Calculated properties

Compound, Symmetry, Theory, Volume [Å³/atom], measured
Li4TcRhSi2, P-4m2, r2SCAN, 13.3, -
GaBr2O4(ClO2), P1, r2SCAN, 18.2, -
K2AuTl, Cmcm, r2SCAN, 36.4, -
LaFe4P12, Im-3, r2SCAN, 14.0, volume = 14.13 Å³/atom (diffraction)
ZnSiSbAs, I2_12_12_1, r2SCAN+rVV10, 24.1, -
RbCuO, Cmcm, rev-vdW-DF2, 23.6, RbCuO (I4/m): volume = 22.12 Å³/atom (diffraction)
RhPS4, C2/m, r2SCAN+D4, 19.8, -
PbSnF2, P63/mmc, r2SCAN+rVV10, 25.1, -
CaIn6Sn, Fm-3m, r2SCAN, 26.4, -
Hf3Ru3GeAs2, P-62m, PBEsol, 15.8, -
MgZr3P4, Pm-3m, r2SCAN, 18.7, -
YbAgAs, P-62m, r2SCAN, 20.9, -
Ac3ThPbAs3, Pm-3m, r2SCAN, 33.2, -
(HCl)(HI)2, Cmc2_1, r2SCAN+rVV10, 25.3, -
MgGa2Te4, I-4, rev-vdW-DF2, 32.4, -
Ta6PdSb, Pm-3, r2SCAN, 17.8, -